crystal  space group  case  method  result  measured
orthorhombic CdHgZnTe3  Imm2  -  Stillinger-Weber (force field)  VRH shear modulus G 17.78 GPa; Hill Young's modulus E_H 47.22 GPa; isotropic Poisson ratio (VRH) 0.328; longitudinal wave speed c_L in a polycrystal 3.244 km/s; v_t (polycrystal) 1.641 km/s; θ_D from the mean sound velocity 172.7 K  -
trigonal Ga2PAs  P3m1  -  HSE06@PBE  computed largest spacing between adjacent energy levels near the Fermi level 1.433 eV; computed HOMO-LUMO gap 1.433 eV  Ga2PAs (alloy, F-43m): band gap = 2.0 eV (300 K)
orthorhombic In2Al2P3As  Pmm2  -  GW (G₀W₀@PBE)  computed electronic band gap 1.8 eV  -
tetragonal Pb3S2Se  I4/mmm  P atom occupying a S lattice site, 1 in every 10 substituted  PBEsol  substitution energy E_sub 1.8 eV  -
alpha-MnSO4  -  -  PBEsol  highest spin moment of any atom 4.429 μB  ordered moment = 4.8 μB (orthorhombic, for Mn, 4.2 K)
hexagonal Na6SbBi  P-6m2  (11-20) slab, 13.6 Å thick  PBE  E_surf 0.4 J m⁻²  -
Ru  -  thin (0001)-oriented layer, ~11 Å thick, outermost Ru replaced by Ir  PBE  work function Φ 5.4 eV  -
rhombohedral Mg2SSe  R3m  Sb atom occupying a Mg lattice site (next to 3 S and 1 Se), 1 in every 14 substituted  PBEsol  total magnetization of the cell 0.999 μB; highest spin moment of any atom 0.256 μB  -
hexagonal In  P63/mmc  (10-10) slab, 5.7 Å thick  r2SCAN  work function Φ 4.1 eV  In (phase not stated): work function = 4.12 eV (polycrystal or average over low-index faces)
ZrTiO4  C2/m  (100) surface, 10.4 Å film  PBE  E_surf 0.8 J m⁻²  -
tetragonal Cd3F2Cl4  I4/mmm  -  PBE+D3  enthalpy of formation -1.4 eV/atom  -
trigonal Si3CGe2  P3m1  (11-20) slab, 3.6 Å thick  AM05  E_vac − E_VBM 4.8 eV  -